We ran r2SCAN+D3(BJ) on AlZn2CuLa (Imm2, no. 44) and found that its volume per atom is 18.7 A^3/atom. We ran HSE06 on ZrTiN2 (P-3m1) and found that its volume per atom is 10.6 A^3/atom. We ran r2SCAN on Ca3AlGa2Si2NbO14 (C2, no. 5) (ε_[100] = -0.5%, uniaxial) and found that its volume per atom is 12.1 A^3/atom. When Ag3Pd (I4/mmm, no. 139) is calculated with PBEsol, the volume per atom is 16.0 A^3/atom. We ran r2SCAN+rVV10 on Ni2FeTe4 (C2/m, no. 12) (+2% equibiaxial strain in (001)) and found that its volume per atom is 20.1 A^3/atom. When PtBiTe (Pmn21) is calculated with BLYP, the volume per atom is 29.0 A^3/atom. When Lu2MgGeO6 (R3, no. 146) is calculated with r2SCAN, the volume per atom is 11.1 A^3/atom. When Cd3MgGe8 (R-3m, no. 166) is calculated with r2SCAN, the volume per atom is 22.1 A^3/atom. We ran LAK on Ta5Sc (P-62m, no. 189) and found that its volume per atom is 20.1 A^3/atom. As measured, Zn2CaGe2 (I4/mmm) has a volume of 19.23 Å³/atom (diffraction). We ran r2SCAN+SOC on Zn2CaGe2 (Fmmm, no. 69) and found that its volume per atom is 19.2 A^3/atom. We ran rVV10 on Zr2S3Te (P3m1, no. 156) and found that its volume per atom is 25.1 A^3/atom. When PtRuTiHfSb2 (Cc, no. 9) is calculated with HSE06, the volume per atom is 19.9 A^3/atom.